First-principles data

formula & space group & system & functional & remark & result & measured \\
\hline
CaCdBr4 & C2/m, no. 12 & - & HSEsol & - & computed bandgap energy 4.14 eV & - \\
Ta2NbCN2 & Pm, no. 6 & - & DFT (PBE) & - & mean density of states in a window of roughly ±0.2 eV centred on EF 0.226 states/eV per atom & - \\
CaMg2Br6 & - & sheet & DFT (PBEsol) & - & average nearest-neighbor distance 2.690 Å; vertical distance between the top and bottom atoms 3.146 Å; cell parameter a 3.925 Å; b lattice parameter 20.55 Å; average of the 3 shortest interatomic distances from the Br site 2.740 Å & - \\
Li3MoF6 & Fm-3m & at 15 GPa & WC & - & magnetic moment 0.30 μB per atom & - \\
fluorite CaF2 & - & -0.75% uniaxial strain along [110] & DFT (r2SCAN) & without LO-TO splitting & highest-frequency Γ mode without LO–TO splitting 331 cm-1 & unstrained CaF2 (fluorite, Fm-3m): highest zone-centre phonon 323 cm⁻¹ (single crystal, 300 K, Raman spectroscopy) \\
MgSiN2 & R3m, no. 160 & +3% biaxial strain in the (0001) plane & SevenNet-0 (machine-learned potential) & - & volume per atom 11.7 Å^3/atom & - \\
LaLuO3 & P-3m1, no. 164 & at 6 GPa & PBE0@PBE & - & computed bandgap energy 6.16 eV & LaLuO3 (perovskite, Pnma) at ambient pressure: optical gap 5.6 eV \\
ordered Ge0.75Si0.25O2 & C2/m, no. 12 & - & DFT (PBEsol) & - & volume per atom 9.0 Å^3/atom & - \\
NiSe2 & Pa-3, no. 205 & +1.5% biaxial strain in the (111) plane & DFT (PBEsol) & - & mean density of states in a window of roughly ±0.4 eV centred on EF 0.613 states/eV per atom; strain-induced change in total energy 4.257 meV per atom; mean in-plane stress (negative in compression) 2.633 GPa & - \\
SiO2 & Fd-3m, no. 227 & - & MS2 & doubtful & hole conductivity effective mass (directional harmonic mean) 1.574 m₀ & - \\
Li2TiMoO4 & P-6m2, no. 187 & - & SevenNet-l3i5 (machine-learned potential) & - & volume per atom 9.5 Å^3/atom & - \\
TaNb5N6 & Imm2, no. 44 & -2% uniaxial strain along [001] & SevenNet-0 (machine-learned potential) & - & volume per atom 11.0 Å^3/atom & - \\
KLiTa2O6 & Pmm2, no. 25 & -1.6% uniaxial strain along [010] & DFT (PBE) & doubtful & hole conductivity effective mass (directional harmonic mean) 1.797 m₀ & - \\
LiLa2Ni2 & P4/mbm, no. 127 & - & DFT (PBE) & - & formation energy from the elements -0.24 eV per atom & - \\
SnPb3Te4 & Pm-3m, no. 221 & - & DFT (PBEsol) & - & computed bandgap energy 0.00 eV & - \\
HfSnSi2O8 & P2, no. 3 & - & LAK & doubtful & hole conductivity effective mass (directional harmonic mean) 2.504 m₀ & - \\
Li4OI2 & I4/mmm, no. 139 & - & DFT (PBEsol) & without LO-TO splitting & highest-frequency Γ mode without LO–TO splitting 568 cm-1 & - \\
Pb2F2ClBr & P4mm, no. 99 & +3% uniaxial strain along [100] & GW (G0W0 from PBE) & - & computed direct gap Eg,dir 4.240 eV & - \\
WReSSe3 & - & sheet & DFT (PBE) & - & mean density of states in a window of roughly ±0.2 eV centred on EF 0.409 states/eV per atom & - \\
AlB5N6 & P-6m2, no. 187 & - & revPBE+D3(BJ) & - & formation energy from the elements -0.68 eV per atom & - \\
PbMgSSe & R3m & - & PBEsol0 & - & computed direct gap Eg,dir 3.402 eV & - \\
Hf3Ge2 & P4/mbm & - & MS2 & doubtful: it includes the strain energy of another functional's geometry & formation energy from the elements -0.77 eV per atom & - \\
Ni2GaAs & Pmn2_1, no. 31 & +2% uniaxial strain along [010] & DFT (PBE) & - & distance from Ni to its farthest first-shell neighbor 3.021 Å; average transverse strain -0.815 % & - \\
Cs2CdPbBr6 & P4/mmm, no. 123 & -1.5% biaxial strain in the (100) plane & DFT (r2SCAN) & - & volume per atom 37.3 Å^3/atom & - \\
K2SiF6 & Fm-3m, no. 225 & -1% biaxial strain in the (111) plane & DFT-LDA & - & strain-induced change in total energy 0.875 meV per atom; mean in-plane stress (negative in compression) -0.589 GPa & - \\
berlinite (AlPO4) & P3121 & +1.5% uniaxial strain along [11-20] & DFT (PBEsol) & - & cell parameter a 4.996 Å; lattice parameter c 11.01 Å; density 2.530 g/cm^3; average nearest-neighbor distance 1.570 Å; shortest O–neighbor distance in the first coordination shell 1.534 Å; distance from O to its farthest first-shell neighbor 1.536 Å & unstrained AlPO4 (berlinite (trigonal), P3121): a = 4.944, c = 10.95 Å (298 K); unstrained AlPO4 (berlinite, P3121): density 2.62 g/cm³ (calculated from X-ray cell) \\
MoVS4 & - & sheet & DFT (PBE) & - & mean density of states in a window of roughly ±0.2 eV centred on EF 0.531 states/eV per atom & - \\
W2IrPt & Pmm2, no. 25 & +3% uniaxial strain along [010] & TPSS & - & mean density of states in a window of roughly ±0.2 eV centred on EF 0.506 states/eV per atom; average vF 5.350 10⁵ m/s; strain-induced change in total energy 22.99 meV per atom; applied uniaxial stress (σ > 0 for tension) 16.13 GPa & - \\
Co3Cu3Cd2N2 & P-4m2, no. 115 & - & HSE03 & - & largest atomic spin magnetic moment 1.632 Bohr magnetons & - \\
NaTaO3 & R-3, no. 148 & - & SevenNet-l3i5 (machine-learned potential) & - & formation energy from the elements -2.65 eV per atom & NaTaO3 (orthorhombic perovskite, Pnma): formation enthalpy -1378 kJ/mol (powder, 298 K, oxide melt solution calorimetry with thermochemical cycle) \\
CsCl-type RhAl & - & - & DFT (PBE) & - & bulk elastic modulus 194 GPa & - \\
β-HgS & F-43m, no. 216 & - & DFT (PBEsol) & - & volume per atom 25.5 Å^3/atom & volume 25.05 Å³/atom (diffraction) \\